Q: What does PET-MAD-S 1.6 (machine-learned potential) give for an atomically thin sheet of GeSb2Se2Te2 in #160 (1L) (remark: doubtful: it includes the strain energy of another functional's geometry)?
A: The E_form is -0.1 eV/atom.

Q: What does PET-MAD-S 1.6 (machine-learned potential) give for Ge2BiSbTeSe4 in #8?
A: The maximum phonon frequency at Γ (simulation cell) is 202.8 cm^-1.

Task: estimate the DFT (PBEsol) result for the cubic GeTe (100) surface (t_film = 18.0 Å) (remark: doubtful: the cells may differ in a second way, such as a distortion that only some of them made, so their differences needn't come from the stated change).
Answer: ionisation energy 4.3 eV

Task: estimate the PET-MAD-S 1.6 (machine-learned potential) result for the (100) surface of YPt2Si2 in P4/nmm (6.3 Å film).
Answer: surface energy 1.5 J m-2

Task: estimate the HSE06@PBE result for the (0001) facet of low quartz (SiO2) (t_film = 5.5 Å).
Answer: electron affinity 4.2 eV
In the lab, SiO2 (phase not stated) shows an electron affinity of 0.9 eV.

Q: What does DFT (PBEsol) give for the Pd (111) surface (t_film = 4.5 Å)?
A: The work function φ is 5.4 eV.
Experimentally, it has a work function of 5.55 eV ((111) face).

Q: What does HSE06+D3(BJ) give for the (0001) surface of hexagonal Gd2O3 in P-3m1 (5.8 Å film)?
A: The electron affinity is 2.1 eV.
Measurements on Gd2O3 (Ia-3) find an electron affinity of 2.5 eV.

Q: What does DFT-LDA give for P incorporated on the Si sublattice (next to 4 Si) in GeSi2 in #156 (1-in-16 replacement) (remark: doubtful: the moment doesn't fit the electron count, so bands are partly filled on this k-mesh)?
A: The net μ_spin per cell is 0.553 Bohr magnetons and the largest local magnetic moment (spin contribution) is 0.029 Bohr magnetons.

Task: estimate the HSE06@PBE result for an atomically thin sheet of InBr3 in #12 (2 ML).
Answer: calculated minimum direct energy gap 3.971 eV

Q: What does PW91 give for a neutral Li interstitial in SiSn in F-43m (32-atom cell)?
A: The calculated widest gap in the density of states around EF is 0.541 eV and the calculated electronic gap between occupied and empty levels is 0.000 eV.

Q: What does PET-OMAD-S (machine-learned potential) give for In substituting for Mo (site 1 of 2) in δ-MoN in P63mc (1 in 16)?
A: The substitution energy is 3.7 eV.

Q: What does r2SCAN meta-GGA give for AlGa2As2Sb in #156?
A: The lattice constant a is 4.123 Å and the lattice parameter c is 10.11 Å.

Q: What does PET-OMat-S (machine-learned potential) give for PbAu2Na2Ge in #8?
A: The lowest Γ-point phonon frequency excluding acoustic modes (imaginary reported as negative) is 39.31 cm^-1.

Q: What does EAM (force field) give for B2 Mo0.5W0.5?
A: The enthalpy of mixing ΔH_mix with respect to pure Im-3m molybdenum and Im-3m tungsten is 12.64 meV per atom.

Q: What does rVV10 give for W2S3Se in P3m1?
A: The lattice constant a is 3.246 Å and the lattice parameter c is 12.66 Å.

Task: estimate the optB88-vdW result for an atomically thin sheet of BN (+1.6% in-plane biaxial strain).
Answer: electron affinity 1.5 eV